DFT results

1. RuRh4 (C2/m): PBEsol elastic Debye temperature 531.4 K [lab value: Rh0.8Ru0.2 (alloy, Fm-3m): Debye temperature 454.7 K (calorimetric, adiabatic calorimetry at 1.4-4.2 K)]